We ran r²SCAN on SnSi<sub>3</sub> in P-4m2 and found that its calculated band gap is 0.39 eV.
When Nb<sub>2</sub>W<sub>2</sub>Mo in I4/mmm is calculated with GGA-PBE, the volume is 16.8 Å³ per atom.
When Zn<sub>2</sub>Cd<sub>2</sub>SeTe<sub>3</sub> in R3m ((0001) plane strained biaxially by -2.4%) is calculated with Stillinger-Weber (force field), the volume is 28.7 Å³ per atom.
When WMoCo3Ru3 in P-6m2 (at 5 GPa) is calculated with GGA-PBE, the volume is 12.8 Å³ per atom.
When moschelite (HgI) in I4/mmm (-0.75% uniaxial strain along [100]) is calculated with rev-vdW-DF2, the calculated band gap is 1.21 eV. As measured, HgI (I4/mmm) has a band gap of 2.37 eV (at 300 K, by optical absorption, on a single crystal).
When CuAsBr<sub>2</sub>I<sub>2</sub> in P2/m (at 1.5 gigapascals) is calculated with PBE+D3(BJ), the lattice constant a is 6.092 Å, the lattice constant b is 3.881 Å, the lattice constant c is 6.838 Å, the density is 5.673 g/cm³, the mean distance to the nearest neighbour is 2.709 Å and the mean distance from the As site to its 6 nearest neighbours is 2.742 Å.
We ran SCAN on Ge<sub>2</sub>ZrTiO<sub>6</sub> in P4mm and found that its hole mass (harmonic mean over directions) is 0.658 m_e.
We ran GFN1-xTB (tight binding) on SnPbSi<sub>6</sub> in R3m (remark: without LO-TO splitting) and found that its highest zone-center phonon is 440 cm⁻¹.
We ran SCAN on As in Pm-3m (remark: doubtful) and found that its mean Fermi velocity is 17.24 10⁵ m/s.
When GaAl2As2Sb in P3m1 is calculated with r²SCAN, the lowest optical phonon at the zone centre (negative if imaginary) is 55.59 cm⁻¹.
When BAl<sub>3</sub>As<sub>4</sub> in Amm2 ((100) plane strained biaxially by -1.5%) is calculated with HSE06@PBE, the calculated smallest direct gap is 1.152 eV.
When brannerite-type ZnV<sub>2</sub>O<sub>6</sub> is calculated with r²SCAN, the shortest distance from Zn to its first shell of neighbours is 1.968 Å and the longest distance from Zn to its first shell of neighbours is 2.211 Å.